First-principles data

ScGaAlN3 (P3m1) was studied in DFT-LDA, where its theoretical band gap equals 1.26 eV.
GaB3N3P (P3m1) was studied in r2SCAN+rVV10, where its mh* (harmonic average over directions) equals 0.554 m_e.
sodium bromide (Fm-3m) (fixed NaCl cell) was studied in DFT (PBEsol), where its mh* (harmonic average over directions) equals 0.798 m_e.
Within DFT (r2SCAN), cubic germanium monosulfide (Fm-3m) is found to have a V/N of 19.6 Å³ per atom. In the lab, GeS (Pnma) shows a volume of 20.48 Å³/atom (diffraction).
Within GW (G₀W₀@PBE), AlBN2 (P3m1) (under 20 GPa) is found to have a theoretical lowest direct bandgap of 6.587 eV.
Within DFT (PBE), Nd2VCrO6 (P4/mmm) (under 4 GPa) is found to have a density of states N(E) averaged over approximately EF ± 0.2 eV of 1.426 states/eV per atom, a spin polarisation in the vicinity of the Fermi level of 90.87 % and a maximum site-projected spin moment of 3.158 μ_B.
In3AlPAs3 (P3m1) was studied in DFT (PBEsol), where its V/N equals 26.1 Å³ per atom.
Within MACE-MPA-0 (machine-learned potential), Ru5Co3Ni2 (Cmmm) (remark: without LO-TO splitting) is found to have a highest-frequency Γ mode without LO–TO splitting of 201 1/cm.
Within DFT (PBE), AlIn3O6 (R3) (remark: doubtful) is found to have a mh* (harmonic average over directions) of 2.555 m_e.
CuAlSn2O6 (R3) was studied in MACE-MPA-0 (machine-learned potential), where its elastic stiffness coefficient c44 equals 54.47 GPa, its Poisson's ratio (Voigt–Reuss–Hill average) equals 0.327, its speed of sound (longitudinal, polycrystalline) equals 6.362 km s⁻¹, its transverse acoustic velocity vT in polycrystalline form equals 3.226 km s⁻¹ and its θD from the mean sound velocity equals 479.6 K.
Within DFT (r2SCAN), novgorodovaite (CaCH2O3Cl) (biaxial ε∥ = -1.5%, (001) plane) is found to have a maximum first-shell bond length around calcium of 2.478 Å and a lattice strain perpendicular to the (001) planes of 1.252 %.
Within DFT (PBEsol), rutile SnO2 (P42/mnm) (started as rutile) is found to have an incompressibility of 198 GPa. Experiment gives it a bulk modulus of 218 GPa (rutile, K' assumed 7).
MnFeNi6 (P4/mmm) (uniaxial strain ε = +2% along [001]) was studied in DFT (PBE), where its density of states N(E) averaged over approximately EF ± 0.2 eV equals 0.732 states/eV per atom, its spin polarisation in the vicinity of the Fermi level equals -30.41 % and its maximum site-projected spin moment equals 3.107 μ_B.
barium metasilicate (Amm2) (biaxial ε∥ = -2%, (001) plane) was studied in rigid-ion Morse (force field), where its E(ε) − E(0) equals 8.934 meV atom⁻¹ and its avg. in-plane stress (+ = tension) equals -5.529 GPa.
CoFe (C2/m) (+4.5% uniaxial strain along [010], other dimensions held) was studied in EAM (force field), where its E(ε) − E(0) equals 20.95 meV atom⁻¹ and its uniaxial stress σ (positive in tension) equals 12.50 GPa.
Within DFT (PBEsol), ZrHf2C2Si (P3m1) is found to have a V/N of 14.4 Å³ per atom.
Ge2Sc2O5 (P-3m1) was studied in r2SCAN+rVV10 (remark: doubtful), where its mh* (harmonic average over directions) equals 1.042 m_e.
rock-salt titanium nitride (biaxial ε∥ = -1.5%, (001) plane) was studied in GFN1-xTB (tight binding), where its lowest Γ-point phonon frequency excluding acoustic modes (imaginary reported as negative) equals 250.3 1/cm.
Within HSE06@PBE, monoclinic ZrO2 (P21/c) (-1% biaxial strain in the (010) plane) is found to have a theoretical lowest direct bandgap of 5.591 eV. As measured, unstrained ZrO2 (monoclinic, P21/c) has a smallest direct gap of 5.3 eV (electron energy loss spectroscopy).
Pb2SnS2Se (I4mm) (uniaxial strain ε = +0.5% along [100]) was studied in DFT (PBEsol), where its V/N equals 26.0 Å³ per atom.
TaMoN2 (P3m1) was studied in DFT (r2SCAN), where its density of states N(E) averaged over approximately EF ± 0.2 eV equals 0.611 states/eV per atom and its ⟨vF⟩ equals 2.931 10⁵ m/s.
AgFeSnO4 (Pmc2_1) was studied in PBE+U, where its maximum site-projected spin moment equals 4.300 μ_B.
Ta3NbSe10 (Cm) was studied in MACE-MPA-0 (machine-learned potential), where its V/N equals 28.3 Å³ per atom.
Sn4S5Se3 (Cm) (Cm ordering, 54% unlike pairs) was studied in HSE06@PBE, where its theoretical lowest direct bandgap equals 1.312 eV. Experiment gives SnS1.25Se0.75 (alloy, P-3m1) an optical gap of 1.71 eV (300 K, piezoreflectance).